Simulation summary

8H-SiC (P63mc), +0.75% uniaxial strain along [11-20] by Tersoff (force field) -> strain energy 0.813 meV atom⁻¹, σ$_{uniaxial}$ (tensile > 0) 3.352 GPa
FeB-type TiSi (Pnma), +1.6% uniaxial strain along [010] by LAK -> density of states within about 0.2 eV of the Fermi energy 0.261 states/eV per atom
BiSbSe2Te, sheet by DFT (PBEsol) -> theoretical energy band gap 0.82 eV
BiCrO$_3$ (bismuth chromite) (R32, #155) by DFT (PBE) -> m$_e$* 1.31 m₀
pyrite-type PtSb2 (Pa-3) by r2SCAN meta-GGA -> average volume per atom 22.9 Å³/atom; vs measured: volume 22.28 Å³/atom (diffraction)
hexagonal WC (P-6m2), at 8 GPa by DFT (PBE) -> average volume per atom 10.3 Å³/atom; vs measured: WC (P-6m2) at ambient pressure: volume 10.38 Å³/atom (diffraction)
TiO$_2$ (titania) (P3$_1$21, #152), +2% (0001) biaxial strain by DFT (PBEsol) -> strain along the (0001) plane normal -2.653 %
Sc$_2$GaAlO$_6$ (R3, #146), keeping the In$_2$GaAlO$_6$ lattice by HSE03 -> theoretical energy band gap 5.27 eV
CsBa$_2$PI$_2$ (P$\bar{6}$m2, #187), applied [0001]–[11$\bar{2}$0] shear of +3.38% by PBE+D3 -> theoretical E$_g$ (direct) 1.160 eV
FeVO$_4$ (iron(III) vanadate) (Cmmm, #65) by DFT (PBEsol) -> density of states within about 0.2 eV of the Fermi energy 0.693 states/eV per atom, spin polarization ratio near the Fermi energy -67.39 %, largest on-site spin moment 1.406 Bohr magnetons; vs measured: FeVO4 (P-1): ordered moment 4.51 μB (for Fe, the largest of three sites, along the ellipse's major axis, at 2 K, by neutron diffraction)
Mn2P2O7 (P21/c), +1.6% biaxial strain in the (001) plane by RPBE (remark: not the ground state) -> theoretical energy band gap 2.06 eV
NbSe2, sheet by DFT (PBE) -> avg. NN distance r$_{NN}$ 2.615 Å, z$_{max}$ − z$_{min}$ of the atomic positions 3.356 Å, cell length a 3.475 Å, avg. NN distance at the Se site (3 neighbors) 2.615 Å